1. Hg4GeS6 (Cc), -1.5% biaxial strain in the (001) plane: GGA-PBE maximum distance from Ge to its first-shell neighbors 2.246 Å, perpendicular strain ε⊥ along the (001) normal 1.166 %
2. BaAlGeH (P3m1): GGA-PBEsol calculated energy gap 0.67 eV
3. SbTaBi2F2 (P-6m2): SevenNet-l3i5 (machine-learned potential) (remark: doubtful: it includes the strain energy of another functional's geometry) formation energy -0.65 eV atom⁻¹
4. La-Cu compound LaCu2 (P6/mmm): GGA-PBEsol a-axis length 4.279 Å, c-axis lattice parameter 3.741 Å, density ρ 7.445 g/cm3, average nearest-neighbor distance 2.680 Å, shortest La–X distance (X in the first shell) 3.099 Å, maximum distance from La to its first-shell neighbors 3.099 Å [expt.: a = 4.346, c = 3.807 Å (diffraction)]